First-principles data

In experiments on unstrained WSi2 (I4/mmm), the volume is 13.48 Å³/atom (diffraction). Within PET-OMat-S (machine-learned potential), tetragonal tungsten disilicide (I4/mmm, #139) ((100) plane strained biaxially by -1.5%) is found to have an average volume per atom of 13 Å³ per atom.
Within DFT-PBEsol, ScZrGa<sub>2</sub> (Pmmm, #47) ((001) plane strained biaxially by -2%) is found to have an average volume per atom of 18 Å³ per atom.
As measured, unstrained Zn (P63/mmc) has a volume of 15.21 Å³/atom (diffraction). Within DFT-r2SCAN, hcp Zn (P63/mmc) (+2% uniaxial strain along [0001]) is found to have an average volume per atom of 15 Å³ per atom.
Within rigid-ion Morse (force field), ZrSiO4 (I41/amd) (-1.5% biaxial strain in the (001) plane) is found to have an energy difference ΔE with respect to the unstrained lattice of 8.947 meV/atom and a ⟨σ<sub>∥</sub>⟩ (tension positive) of -8.991 GPa.
Within DFT-PBE, NiZnAl<sub>2</sub> (P2<sub>1</sub>/m, #11) ((010) plane strained biaxially by -2%) is found to have a computed VBM–CBM gap of 0.0 eV.
Within DFT-PBEsol, an ultrathin sheet of NbWReS<sub>6</sub> is found to have an E<sub>vac</sub> − E<sub>CBM</sub> of 4.3 eV.
CaNiPCl (I-4m2, #119) was studied in DFT-PBE, where its E<sub>f</sub> equals -0.7 eV/atom.
SnHfSiO<sub>6</sub> (P2, #3) (-3% uniaxial strain parallel to [010]) was studied in DFT (LDA) (remark: doubtful), where its direction-averaged hole mass m<sub>h</sub> (harmonic mean) equals 2.977 m_0.
Cs<sub>2</sub>PdC<sub>2</sub> (P-3m1, #164) was studied in HSE06@PBE, where its computed VBM–CBM gap equals 2.7 eV.
WSe<sub>3</sub> (tungsten triselenide) (P4/ncc, #130) was studied in PET-OMAD-S (machine-learned potential) (remark: doubtful: it includes the strain energy of another functional's geometry), where its relative energy E<sub>rel</sub> (reference: P-421m structure) equals -123.9 meV/atom.
Within DFT-HSE06, MoCrS<sub>4</sub> (P-6m2, #187) is found to have a computed E<sub>g</sub>^dir of 0.938 eV.
MgCuZn<sub>4</sub>O<sub>6</sub> (P3m1, #156) ((0001) plane strained biaxially by -1.5%) was studied in MACE-MPA-0 (machine-learned potential), where its average volume per atom equals 12 Å³ per atom.